{"formula": "NaMnF3", "sg": "Pnma", "xc": "rev-vdW-DF2", "remark": "in its own antiferromagnetic order", "magnetic moment [μB per atom]": 0.0}
{"formula": "fcc Pd", "xc": "DFT-r2SCAN", "magnetic moment [μB per atom]": 0.4}
{"formula": "tetragonal Mn2B", "sg": "I4/mcm", "xc": "rVV10", "remark": "in its own antiferromagnetic order", "magnetic moment [μB per atom]": 0.0}
{"formula": "hexagonal Co3V", "sg": "P63/mmc", "xc": "DFT-r2SCAN", "magnetic moment [μB per atom]": 0.5}
{"formula": "rutile-type CoF2", "xc": "PBE0", "remark": "in its own antiferromagnetic order", "magnetic moment [μB per atom]": 0.0}
{"formula": "CsCl-type IrZr", "xc": "revTPSS", "magnetic moment [μB per atom]": 0.0}
{"formula": "marcasite-type FeSe2", "xc": "RPBE", "magnetic moment [μB per atom]": 0.0}
{"formula": "GdAlO3 perovskite", "sg": "Pnma", "xc": "DFT-HSE06", "remark": "in its own antiferromagnetic order", "magnetic moment [μB per atom]": 0.0}
{"formula": "Ni2In-type GaPtMn", "xc": "DFT-r2SCAN", "magnetic moment [μB per atom]": 1.4, "observed": "net moment = 1.1 μB/atom (saturated by a field of about 0.5 T along c, from 2 to 50 K, by magnetometry, on a single crystal)"}
{"formula": "BaNd2CuO5", "sg": "P4/mbm", "xc": "HSE06+D3", "remark": "4f moments left out", "magnetic moment [μB per atom]": 0.1}
{"formula": "cubic CeB6", "sg": "Pm-3m", "xc": "optB86b-vdW", "magnetic moment [μB per atom]": 0.1}
{"formula": "tetragonal Cr5Ge3", "sg": "I4/mcm", "xc": "BEEF-vdW", "remark": "in its own antiferromagnetic order", "magnetic moment [μB per atom]": 0.0}
{"formula": "L12 Ni3Fe", "xc": "rev-vdW-DF2", "magnetic moment [μB per atom]": 1.2, "observed": "saturation moment per atom = 1.183 μB (magnetic induction)"}
{"formula": "YbB6", "sg": "Pm-3m", "xc": "vdW-DF-cx", "magnetic moment [μB per atom]": 0.0}
{"formula": "C15 HfZn2", "sg": "Fd-3m", "xc": "r²SCAN+D3", "magnetic moment [μB per atom]": 0.3}
{"formula": "B19 PtTi", "sg": "Pmma", "xc": "revTPSS", "magnetic moment [μB per atom]": 0.0}